Calculations on a neutral Si vacancy (site 6 of 6) in SnSi11 in P-4m2 (24-atom cell) with DFT-HSE06 yield a calculated gap between filled and empty levels of 0.000 eV. Calculations on a neutral nitrogen vacancy (site 2 of 2) in Hf5CN4 in Immm (30-atom simulation cell, with respect to the elemental phases) with DFT-PBE (remark: doubtful: it includes the strain energy of another functional's geometry) yield a defect formation energy of 3.60 eV. With DFT-PBEsol, we obtain for BaMnAu2 in P4/mmm a lattice constant a of 3.425 Å, a lattice constant c of 7.440 Å, a density of 11.15 g/cm³, a mean distance to the nearest neighbour of 2.924 Å and a shortest distance between two atoms of 2.771 Å. Calculations on Ti2GeO6 in C222 with DFT-PBEsol yield a highest zone-centre vibration of the computed cell of 994.5 cm⁻¹. Calculations on a two-dimensional crystal of HfVTe4 in P2/m (1L) with PBE+D3(BJ) yield a net moment of 0.25 μB per atom. Calculations on the (100) ZrO2 surface in P42/nmc (5.4 Å thick film) with HSE06@PBE yield an ionization potential of 6.14 eV. Calculations on Sc9Al2InN12 in C2/m with HSE03 (remark: doubtful: it includes the strain energy of another functional's geometry) yield an energy of mixing from Sc3InN4 and Sc3AlN4 in the R-3m structure of 11.80 meV/atom. Calculations on silicon on the aluminum site in B1 AlN (1 in every 27 substituted) with DFT (LDA) yield a net spin moment of the cell of 0.933 μB and a largest spin moment on one atom of 0.423 μB. Calculations on ScTaO4 in I41md with MACE-MPA-0 (machine-learned potential) yield a shear modulus (Hill average) of 87.18 GPa, a Young's modulus (Hill average) of 227.1 GPa, an elastic constant C11 of 391.3 GPa, an elastic constant C12 of 25.06 GPa, an elastic constant C13 of 125.5 GPa and an elastic constant C33 of 410.8 GPa. When bulk Rb2SnCl6 (Fm-3m) is measured, the optical gap is 4.42 eV (powder, diffuse reflectance). Calculations on the (111) vacancy-ordered double perovskite Rb2SnCl6 surface (17.5 Å thick film) with rSCAN yield a calculated band gap of 3.14 eV. Calculations on YSc2InN4 in Pmmm with DFT-PBEsol yield a lattice constant a of 3.272 Å, a lattice constant b of 4.668 Å and a lattice constant c of 6.460 Å. Measurements on SiO2 (amorphous) find an electron affinity of 0.9 eV (300 K, approximate). Calculations on the (110) rutile-type SiO2 surface (14.8 Å thick film) with HSE06@PBE yield an electron affinity of 3.36 eV.